Computed values

Crystal & Symmetry & Case & experimental value & Functional & Remark & Result \\
\hline
HfZrSi$_4$C$_6$ & Cm & +2% biaxial strain in the (001) plane & - & M06-SX & - & theoretical min. direct gap 1.372 eV \\
Pb$_3$HfTi$_2$O$_9$ & Pm & - & - & LDA & doubtful & effective mass of electrons 0.95 m₀ \\
TiPtPb & F$\bar{4}$3m & - & - & PBEsol & - & ΔH$_f$ -0.51 eV per atom \\
WAlS$_4$ & Pmmm & - & - & PBEsol & - & cell volume per atom 18.4 Å³/atom \\
GdCuF6 & R-3m & on the lattice of LaCuF6 & - & HSE06 & - & maximum site-projected spin moment 6.851 μ_B \\
Hf$_2$ZrNi$_4$Sb$_4$ & I$\bar{4}$2m & - & - & r2SCAN & - & cell volume per atom 19.9 Å³/atom \\
OsF6 & P-31m & - & - & r2SCAN & - & net magnetization 0.29 Bohr magnetons per atom \\
CaZnCdSO$_6$ & R3 & - & - & PBEsol & - & median energy of optical transitions 9.132 eV \\
CaAgSb & Pnma & +1.5% biaxial strain in the (001) plane & - & PBEsol & - & strain energy 2.657 meV per atom; mean in-plane stress σ$_∥$ (positive = tensile) 1.247 GPa \\
USb$_2$O$_6$ & P$\bar{3}$m1 & - & - & r2SCAN & - & ΔH$_f$ -2.02 eV per atom \\
YbPd$_2$Pt & P4/mmm & - & - & r²SCAN+D3(BJ)-ATM & - & ΔH$_f$ -0.76 eV per atom \\
PbSnZn$_2$Te$_4$ & C2/m & on the lattice of CdSnZn2Te4 & - & HSE06 & - & DOS within ~0.2 eV of E$_F$ 0.159 states/eV per atom \\
Sc2Pd2Pb & P4/mbm & -1.5% biaxial strain in the (110) plane & - & r2SCAN & - & ε$_{zz}$ (z normal to the (110) plane) 1.559 % \\
Li$_2$MgCdSb$_2$ & P$\bar{4}$m2 & - & - & PBEsol & - & softest optical mode frequency at q = 0 (negative if unstable) 56.63 1/cm \\
D019 MoCo$_3$ & - & - & formation enthalpy -0.05493 eV/atom (298 K, solid-electrolyte emf data) & PET-OMat-S (machine-learned potential) & - & ΔH$_f$ -0.07 eV per atom \\
C4H10F4SiS2 & P21/c & - & - & LDA & doubtful & hole effective mass (harmonic mean over directions) 9.249 m₀ \\
ordered GeS$_{0.5}$Se$_{0.5}$ & Pmn2$_1$ & -0.8% biaxial strain in the (010) plane & - & r²SCAN+rVV10 & - & cell volume per atom 22.0 Å³/atom \\
Ni$_4$In$_3$Sn$_2$Sb & P3m1 & -3.6% biaxial strain in the (0001) plane, other dimensions held & - & PBEsol & - & DOS within ~0.2 eV of E$_F$ 0.345 states/eV per atom; strain energy 39.06 meV per atom; mean in-plane stress σ$_∥$ (positive = tensile) -10.36 GPa \\
TaNbS & P4mm & - & - & rVV10 & - & ΔH$_f$ -0.66 eV per atom \\
KCrF$_6$ & R$\bar{3}$ & spins up-up-down & - & SOGGA & - & theoretical band gap 0.00 eV \\
niobium(IV) oxide (NbO$_2$) & I4$_1$/amd & +3% biaxial strain in the (001) plane & - & LAK & - & DOS within ~0.2 eV of E$_F$ 0.305 states/eV per atom \\
Hg$_6$S$_5$Te & R3 & - & - & r2SCAN & - & cell volume per atom 27.6 Å³/atom \\
1T-hafnium(IV) sulfide & - & -1% uniaxial strain along [0001] & - & rev-vdW-DF2 & - & effective mass of electrons 0.57 m₀ \\
A15 Ti3Ir & Pm-3n & +0.75% uniaxial strain along [110] & unstrained Ti3Ir (Pm-3n): volume 15.64 Å³/atom (diffraction) & r2SCAN & - & cell volume per atom 15.6 Å³/atom \\